Simulation summary

trigonal Mo5Ta4 (space group P-3m1) / DFT-r2SCAN / K_0: 245 GPa
CdCl2-type Cl2Co (space group R-3m) / r²SCAN+U fit to orders / magnon bandwidth from energy mapping: 9 meV / Curie–Weiss temperature Θ_CW from exchange parameters fitted to magnetic orderings: 28 K / spin-wave velocity v_sw from exchange constants fitted to different magnetic orders: 0.3 km s⁻¹ / Néel temperature in the mean-field approximation from a fit to the energies of magnetic configurations: 32 K [experiment: Curie-Weiss temperature = 38.1 K (CdCl2 type, magnetic susceptibility)]
cubic CrN2Sc (space group Fd-3m) / r²SCAN+rVV10 / magnetization M: 0.00 μB per atom
K2SbF5 (space group Cmcm) / DFT-r2SCAN / crystal density: 3.62 g/cc / energy relative to competing phases: -40 meV per atom / energy of cohesion: 3.91 eV/atom
monoclinic Cu2O11V4 (space group C2/m) / DFT-r2SCAN / crystal density: 4.20 g/cc / energy relative to competing phases: 24 meV per atom / energy of cohesion: 5.53 eV/atom
monoclinic BCs4I3Te2 (space group C2/m) / DFT-r2SCAN / magnetization M: 0.00 μB per atom
orthorhombic AsFe2NY (space group Cmcm) / DFT-r2SCAN / enthalpy of formation: -0.80 eV/atom
rhombohedral Cl9K3Mo2 (space group R3) / DFT-PBE / max. atomic moment: 1.29 Bohr magnetons / magnetisation μ_0M: 0.00 T / magnetic energy difference ΔE = E_other − E_FM (lowest-energy other order): -141 meV per magnetic atom
tetragonal HgSnTe4Tl2 (space group I-42m) / DFT-HSE06 / calculated minimum direct band gap: 1.05 eV / crystal density: 7.58 g/cc
tetragonal Ag2CaS4Si (space group I-42m) / r²SCAN+rVV10 / average volume per atom: 20.7 A^3/atom
tetragonal F4PbSn / DFT-r2SCAN / enthalpy of formation: -2.49 eV/atom
NbIr (space group P4/mmm) / DFT-r2SCAN / modulus of rigidity (G): 109 GPa / modulus of elasticity: 290 GPa [experiment: Young's modulus = 268 GPa (L1_0)]
rock-salt CsH / DFT-r2SCAN / magnetization M: 0.00 μB per atom
hexagonal AsKZn (space group P63/mmc) / DFT-PBE / magnetization M: 0.00 μB per atom
LaAlCO (space group P4/nmm) / DD-r²SCANH with spin-orbit coupling / calculated VBM–CBM gap: 2.18 eV
monoclinic Li5Mn2N8Sr4 (space group C2), metal: Li, role: anode / DFT-r2SCAN / mean Li half-cell voltage on discharge to 0.05 V: 0.45 V / gravimetric Li capacity (0.05 V lower cut-off): 150 mAh/g / volumetric change when discharged against lithium to a 0.05 V cut-off: 28 %
cubic Cs2F6Si (space group Fm-3m) / DFT-HSE06 / calculated minimum direct band gap: 9.33 eV
Li2BeSiO4 (space group C2221) / DFT-r2SCAN / crystal density: 2.65 g/cc / energy relative to competing phases: 7 meV per atom / energy of cohesion: 5.70 eV/atom [experiment: Li2BeSiO4 (liberite, Pc): density = 2.688 g/cm³]
MgTi4N2 (space group R3m) / DFT-r2SCAN / calculated VBM–CBM gap: 0.00 eV
tetragonal Au2BrCs3 (space group P4/mmm) / r²SCAN+rVV10 / magnetization M: 0.00 μB per atom
tetragonal Bi2ClO4Y (space group P4/mmm) / DFT-PBE / average volume per atom: 17.2 A^3/atom [experiment: volume = 16.46 Å³/atom (diffraction)]
tetragonal Br5SrTl3 (space group P41) / r²SCAN+rVV10 / crystal density: 6.25 g/cc / energy relative to competing phases: 11 meV per atom / energy of cohesion: 3.26 eV/atom
AgPbTeF (space group P4/nmm) / r²SCAN+rVV10 / calculated VBM–CBM gap: 1.18 eV
MgNi2O5 (space group P-1) / r²SCAN+U / enthalpy of formation: -1.22 eV/atom